Simulation summary

K₃Cr₂P₃S₁₂ (P2₁/c, #14) was studied in HSE06 hybrid DFT (remark: it relaxed far from the starting structure), where its theoretical band gap equals 3.09 eV.

Cs₂Cd₃Te₄ (Ibam, #72) (structure from r2SCAN with the rVV10 vdW correction) was studied in DD-RSH-CAM with spin-orbit coupling, where its theoretical least direct gap equals 2.80 eV. Experimentally, Cs2Cd3Te4 (Ibam) has a band gap of 2.45 eV (direct).

CoS₂ (Pa3̄, #205) was studied in r2SCAN+rVV10, where its spin moment of Co equals 1.04 μB. When it is measured, the ordered moment is 0.85 μB (for Co, neutron diffraction).

Within DFT-LDA, La₃Si₂ (P4/mbm, #127) is found to have a volume of 26.1 Å³ per atom.

RhSn₂ (I4/mcm, #140) was studied in HSE06 hybrid DFT, where its lattice constant a equals 6.317 Å and its lattice constant c equals 5.855 Å. In experiments on it, a = 6.398, c = 5.643 Å (diffraction).

Within r2SCANh, Y3Sc2Al3O12 (Ia-3d) is found to have a volume of 11.7 Å³ per atom. In the lab, Y3Sc2Al3O12 (Ia-3d) shows a volume of 11.55 Å³/atom (diffraction).

cubic NaClO₃ was studied in DFT-LDA, where its volume equals 12.9 Å³ per atom. Experiment gives it a volume of 14.18 Å³/atom (diffraction).

Within QSGW, hexagonal perovskite Ba₅Ta₄O₁₅ (using the r²SCAN-relaxed structure) is found to have a theoretical least direct gap of 6.15 eV.

MnPd (Pm3̄m, #221) (using the r²SCAN-relaxed structure) was studied in RPA, where its cohesive energy equals 3.60 eV per atom.

brucite (Mg(OH)₂) was studied in PBEsol, harmonic, on the crystal relaxed again in that (remark: without LO-TO splitting), where its highest zone-center phonon frequency equals 3675 cm⁻¹. Experiment gives it a highest zone-centre phonon of 3698 cm⁻¹ (brucite, A2u O-H stretch, IR-active).

Within rev-vdW-DF2, orthorhombic perovskite NaOsO₃ (remark: in its own antiferromagnetic order) is found to have a net magnetic moment of 0.00 μB per atom.

HoFeO3 (Pnma) was studied in HSEsol (remark: in its own antiferromagnetic order; 4f moments left out), where its net magnetic moment equals 0.00 μB per atom. In the lab, it shows a saturation moment per atom of 0.0082 μB (orthoferrite, in a saturating field, weak ferromagnetic moment of canted antiferromagnet).

Within revTPSS, B2 NiAl is found to have a formation energy of -0.65 eV per atom. Measurements on NiAl (Pm-3m) find a formation enthalpy of -28.3 kcal/mol, or -0.614 eV/atom (CsCl type, 298 K).

Within BLYP, cubic BaF₂ (Fm3̄m, #225) is found to have a TO phonon at Γ of 160 cm⁻¹. Experiment gives it a zone-centre TO phonon of 189 cm⁻¹ (infrared absorption maximum).

Within r2SCAN+D4, Cr2N (P-31m) (remark: in its own antiferromagnetic order) is found to have a net magnetic moment of 0.00 μB per atom.

alpha-CaF₂ was studied in rev-vdW-DF2, where its lattice constant a equals 5.456 Å. When it is measured, a = 5.46 Å (cubic).